Calculated properties

LiO in No. 131 / DFT (PBEsol) / N(E) within ~0.2 eV of EF 0.425 states/eV per atom / orientationally averaged unscreened plasma frequency 5.966 eV / ħω_p,c 10.11 eV / ρ0λ averaged over transport directions 12.09 10⁻¹⁶ Ω m² / basal-plane resistivity scaling figure of merit (ρ0λ) 43.28 10⁻¹⁶ Ω m² / c-axis resistivity–mean free path product 4.951 10⁻¹⁶ Ω m²
Hf2WRu in P4/mmm / DFT-LDA / N(E) within ~0.2 eV of EF 0.737 states/eV per atom / mean carrier speed at the Fermi energy 5.651 10⁵ m/s
Mo2AsP in No. 44, fixed Ta2AsP cell / BLYP / N(E) within ~0.2 eV of EF 0.841 states/eV per atom / mean carrier speed at the Fermi energy 2.834 10⁵ m/s
TaAg2Ga3 in No. 99, fixed TaAg2Al3 cell / WC (remark: doubtful) / N(E) within ~0.2 eV of EF 0.443 states/eV per atom
L12 Ni3Al, (110) plane strained biaxially by +2.4% / r2SCAN+rVV10 / N(E) within ~0.2 eV of EF 0.605 states/eV per atom / mean carrier speed at the Fermi energy 3.002 10⁵ m/s / spin polarisation in the vicinity of the Fermi level -63.37 % / maximum site-projected spin moment 0.340 μB [experiment: unstrained Ni3Al (cubic Cu3Au type (L1_2), Pm-3m): ordered moment 0.075 μB (for Ni, magnetisation)]
CaCo2SiSb in No. 107, +2.4% biaxial (001) strain at constant perpendicular cell length / HSE06 hybrid DFT / N(E) within ~0.2 eV of EF 0.232 states/eV per atom / strain energy 15.56 meV per atom / average in-plane stress (σxx + σyy)/2 (tensile > 0) 5.819 GPa
HfZr2S2Se2Te2 in No. 8, (001) plane strained biaxially by +2.4% / DFT-LDA / N(E) within ~0.2 eV of EF 0.137 states/eV per atom
Nb2BC in Amm2 / HSE06 hybrid DFT / N(E) within ~0.2 eV of EF 0.311 states/eV per atom / mean carrier speed at the Fermi energy 7.365 10⁵ m/s
Tl4AsBi3 in No. 215 / DFT (PBEsol) / N(E) within ~0.2 eV of EF 0.236 states/eV per atom
CoNiGeSi3 in No. 160, -0.8% [0001] uniaxial strain / vdW-DF-C09 / N(E) within ~0.2 eV of EF 0.193 states/eV per atom / strain energy 0.562 meV per atom / applied uniaxial stress (σ > 0 for tension) -1.605 GPa
MoPt2 in No. 71, uniaxially strained by -1.5% along [100], zero transverse strain / DFT-LDA / N(E) within ~0.2 eV of EF 0.621 states/eV per atom / mean carrier speed at the Fermi energy 5.262 10⁵ m/s
ScPdGe in No. 189, fixed TiPdGe cell / AM05 / N(E) within ~0.2 eV of EF 0.607 states/eV per atom
CsVS2 in No. 15, -1% [010] uniaxial strain / DFT (PBEsol) / N(E) within ~0.2 eV of EF 0.577 states/eV per atom / spin polarisation in the vicinity of the Fermi level -48.63 % / maximum site-projected spin moment 0.334 μB / strain energy 0.176 meV per atom / applied uniaxial stress (σ > 0 for tension) -0.191 GPa
Li2AuGa in F-43m / BEEF-vdW / N(E) within ~0.2 eV of EF 0.309 states/eV per atom / mean carrier speed at the Fermi energy 10.04 10⁵ m/s / orientationally averaged unscreened plasma frequency 7.377 eV / ρ0λ averaged over transport directions 9.390 10⁻¹⁶ Ω m²
VIr2Ni2 in C2/m / r2SCAN+rVV10 (remark: doubtful: the average over energy may be far from the value at the Fermi level itself, and can even change the other way) / N(E) within ~0.2 eV of EF 1.203 states/eV per atom
MoNb2W3 in No. 123 / PBEsol+SOC / N(E) within ~0.2 eV of EF 0.425 states/eV per atom
RuO2 in No. 136, +2.25% [100]/[001] shear strain / HSE06 hybrid DFT / N(E) within ~0.2 eV of EF 0.193 states/eV per atom
VWS2Se2 in No. 8, fixed MoWS2Se2 cell / rVV10 / N(E) within ~0.2 eV of EF 0.573 states/eV per atom
Sc3InS in No. 221 / optB86b-vdW / N(E) within ~0.2 eV of EF 0.551 states/eV per atom
Cu2NiPbO4 in P2/m / TM (remark: not the ground state) / N(E) within ~0.2 eV of EF 0.150 states/eV per atom / spin polarisation in the vicinity of the Fermi level 69.29 % / maximum site-projected spin moment 1.583 μB
Y2CuPt in No. 225 / HSE06 hybrid DFT / N(E) within ~0.2 eV of EF 0.512 states/eV per atom / mean carrier speed at the Fermi energy 6.599 10⁵ m/s
Ca2IrRhN2 in No. 47 / rMS-RPBEl / N(E) within ~0.2 eV of EF 0.381 states/eV per atom
L10 AuCu in P4/mmm / AM05 / N(E) within ~0.2 eV of EF 0.273 states/eV per atom / mean carrier speed at the Fermi energy 9.703 10⁵ m/s
Y2CrN in R-3m / rSCAN / N(E) within ~0.2 eV of EF 0.521 states/eV per atom / mean carrier speed at the Fermi energy 3.214 10⁵ m/s / spin polarisation in the vicinity of the Fermi level 13.15 % / maximum site-projected spin moment 3.954 μB